DFT results

PBEsol predicts that TiMo3 (Immm) has an atomic volume of 15.3 Å³ per atom.
r²SCAN predicts that tetragonal CoGaGe (P4/nmm) has an atomic volume of 14.2 Å³ per atom.
r2SCAN+D3(BJ) predicts that trigonal Hf2SSe3 (P3m1) (ε_biax = -3% in the (0001) plane) has an atomic volume of 23.2 Å³ per atom.
rVV10 gives monoclinic C7H10O5 (P21) an atomic volume of 8.7 Å³ per atom. When it is measured, the volume is 9.03 Å³/atom (100 K, diffraction).
MACE-MPA-0 (machine-learned potential) predicts that RuAl2 (I4/mmm) (+1% uniaxial strain along [001]) has an atomic volume of 13.8 Å³ per atom.
PBEsol predicts that tetragonal Pt5NiGeSi2 (I-4m2) has an atomic volume of 15.2 Å³ per atom.
PET-OMat-S (machine-learned potential) predicts that rhombohedral PdB2SiO6 (R-3) has an atomic volume of 9.1 Å³ per atom.
HSE03 predicts that tetragonal Au5Cu3 (I4mm) (at 8 gigapascals) has an atomic volume of 14.8 Å³ per atom.
PBEsol gives rhombohedral Hf2Ti2C3O (R-3m) (at 15 gigapascals) an atomic volume of 10.4 Å³ per atom.
PET-OMat-S+D3(BJ) (machine-learned potential) predicts that tetragonal Sc5GaN6 (P4/mmm) has an atomic volume of 11.0 Å³ per atom.
PBEsol predicts that cesium sodium scandium chloride double perovskite (ε_biax = +1% in the (001) plane) has an atomic volume of 28.7 Å³ per atom.
HSE06 gives WTa5Ag2 (P-4m2) an atomic volume of 17.4 Å³ per atom.
PBEsol predicts that tetragonal Ti2TaMo5 (P42/mmc) has an atomic volume of 15.5 Å³ per atom.
BEEF-vdW gives rhombohedral SrB2PbSe6 (R-3) an atomic volume of 30.0 Å³ per atom.
PET-OMat-S (machine-learned potential) predicts that CaWMnP2 (I-4m2) (remark: doubtful: it relaxed to a cell whose proportions differ from the given one's by over 8%) has an atomic volume of 17.6 Å³ per atom.
PET-OMat-S (machine-learned potential) gives monoclinic SrNiPt3S5O3 (Cm) an atomic volume of 20.6 Å³ per atom.
r²SCAN gives rhombohedral Sc4AuAg2Cd (R-3m) (+3% strain applied along the [0001] axis) an atomic volume of 20.5 Å³ per atom.
PBEsol gives tetragonal LaPtGeN (P4/nmm) an atomic volume of 17.2 Å³ per atom.
SevenNet-0 (machine-learned potential) gives monoclinic SrMg2Ti2O7 (Cm) an atomic volume of 11.6 Å³ per atom.
MACE-MPA-0 (machine-learned potential) predicts that monoclinic La4Co2ZnCd2 (Pm) (ε_biax = +1.5% in the (001) plane) has an atomic volume of 25.7 Å³ per atom.
HSE06 gives tetragonal FrCsPtH2 (P4/mmm) an atomic volume of 27.7 Å³ per atom.
AM05 predicts that tetragonal NbPt2Al3 (P4/mmm) has an atomic volume of 15.0 Å³ per atom.
PBEsol gives monoclinic Fe2CoNi8 (C2/m) an atomic volume of 10.5 Å³ per atom.
HISS gives Co2Pt7 (P-31m) (remark: doubtful) an atomic volume of 14.7 Å³ per atom.
PBEsol predicts that CsHI2 (I4/mcm) has an atomic volume of 40.6 Å³ per atom.
MACE-MPA-0 (machine-learned potential) predicts that B1 cadmium telluride has an atomic volume of 29.0 Å³ per atom. Experiment gives CdTe (F-43m) a volume of 34.01 Å³/atom (diffraction).
rev-vdW-DF2 predicts that rhombohedral tantalum disulfide (R-3m) (at 1 gigapascals) has an atomic volume of 18.9 Å³ per atom. Experiment gives TaS2 (Fmm2) at ambient pressure a volume of 35.06 Å³/atom (diffraction).
EAM (force field) gives Ti2Ag5 (I4/mmm) an atomic volume of 17.4 Å³ per atom.
EAM (force field) predicts that orthorhombic TiW2Al6 (C222) (at 12 gigapascals) has an atomic volume of 15.6 Å³ per atom.
MACE-MPA-0 (machine-learned potential) gives orthorhombic CdCu2O3 (Cmmm) an atomic volume of 12.1 Å³ per atom.
MACE-MPA-0 (machine-learned potential) gives monoclinic Ta8NbV5 (Pm) an atomic volume of 16.5 Å³ per atom.
PET-MAD-S 1.6 (machine-learned potential) predicts that monoclinic Nb3Mo7 (C2/m) has an atomic volume of 16.3 Å³ per atom.